Calculated properties

Within DFT (PBEsol), NaSr3IrO6 [R-3c] is found to have a V/N of 13.8 Å³ per atom. In experiments on it, the volume is 14.08 Å³/atom (diffraction). Within DFT (PBE), ordered Sc0.25In0.75N [Pm-3m, No. 221] is found to have a V/N of 12.7 Å³ per atom. Within PET-OMAD-S (machine-learned potential), Bi4ZnCdS8 [I-4] is found to have a V/N of 25.6 Å³ per atom. Within DFT (PBEsol), Li2SnGeN2O2 [Pc, No. 7] is found to have a V/N of 12.0 Å³ per atom. cadmium hafnate [C2/m, No. 12] was studied in SevenNet-l3i5 (machine-learned potential), where its V/N equals 14.2 Å³ per atom. Within DFT (PBEsol), Ru2Co3Si5 [P4/mmm] is found to have a V/N of 11.2 Å³ per atom. Mg6Al2ScGaO12 [Pm] was studied in DFT (PBEsol), where its V/N equals 11.2 Å³ per atom. Na [Fm-3m] was studied in r2SCAN meta-GGA, where its V/N equals 37.7 Å³ per atom. In experiments on Na (Im-3m), the volume is 37.71 Å³/atom (5 K, diffraction). SnSSe [P3m1] was studied in DFT-LDA, where its V/N equals 23.2 Å³ per atom. InAlP2 [Cm] was studied in PET-OMAD-S (machine-learned potential), where its V/N equals 22.8 Å³ per atom. Cr4MnVO8 [F-43m, No. 216] was studied in DFT (PBEsol) (remark: not the ground state), where its V/N equals 10.5 Å³ per atom. GeSi2C2Sn [P3m1, No. 156] was studied in DFT (PBEsol), where its V/N equals 15.3 Å³ per atom. Within DFT (PBEsol), In6P4SbAs [Cm, No. 8] is found to have a V/N of 27.2 Å³ per atom. TaSTe [F-43m] was studied in DFT (PBE), where its V/N equals 25.1 Å³ per atom. Within LAK, Rb2ClF [P4/mmm] is found to have a V/N of 30.0 Å³ per atom. FeCoPd4 [Cm, No. 8] was studied in DFT (PBEsol), where its V/N equals 13.5 Å³ per atom. Within r2SCAN meta-GGA, ScInAl6N8 [Cm, No. 8] is found to have a V/N of 11.5 Å³ per atom. Within DFT (PBE), Sn2C3Si7 [Cm, No. 8] is found to have a V/N of 16.0 Å³ per atom. NiCoIrSi6 [Imm2, No. 44] was studied in MACE-MPA-0 (machine-learned potential), where its V/N equals 14.0 Å³ per atom. Within MACE-MPA-0+D3(BJ) (machine-learned potential), Hf2ZrTiS8 [P2/m, No. 10] is found to have a V/N of 21.2 Å³ per atom. AgZn [R-3m, No. 166] was studied in DFT (PBE), where its V/N equals 16.4 Å³ per atom. Experiment gives AgZn (Pm-3m) a volume of 15.72 Å³/atom (diffraction). Within DFT (PBE), ZrTiSi4 [Amm2] is found to have a V/N of 15.6 Å³ per atom. Within PET-OMAD-S+D3(BJ) (machine-learned potential), BiPTa2O4S4 [Cm, No. 8] is found to have a V/N of 17.3 Å³ per atom. TiGeO4 [I41/a] was studied in SevenNet-0 (machine-learned potential), where its V/N equals 9.9 Å³ per atom. Ba2SrZr3O9 [P-3m1, No. 164] was studied in MACE-MPA-0 (machine-learned potential), where its V/N equals 15.2 Å³ per atom. Within SevenNet-l3i5 (machine-learned potential), GeSiCSn [P3m1] is found to have a V/N of 18.5 Å³ per atom. Within DFT (PBEsol), W5Mo [Cmmm, No. 65] is found to have a V/N of 15.7 Å³ per atom. Within DFT (PBEsol), rhombohedral vanadium trioxide is found to have a V/N of 9.4 Å³ per atom. Experiment gives V2O3 (R-3c) a volume of 9.86 Å³/atom (diffraction). Pb2Sn2Te3Se [I4/mmm, No. 139] was studied in PET-OMat-S (machine-learned potential), where its V/N equals 33.1 Å³ per atom. TiAlO3 [R3c, No. 161] was studied in MACE-MPA-0 (machine-learned potential), where its V/N equals 9.6 Å³ per atom. ordered Si0.5Sn0.5 [P6_3/mmc, No. 194] was studied in PET-OMat-S (machine-learned potential) (remark: doubtful: it relaxed to a cell whose proportions differ from the given one's by over 8%), where its V/N equals 23.3 Å³ per atom. ScInN2 [P4/mmm] was studied in DFT-LDA, where its V/N equals 11.8 Å³ per atom.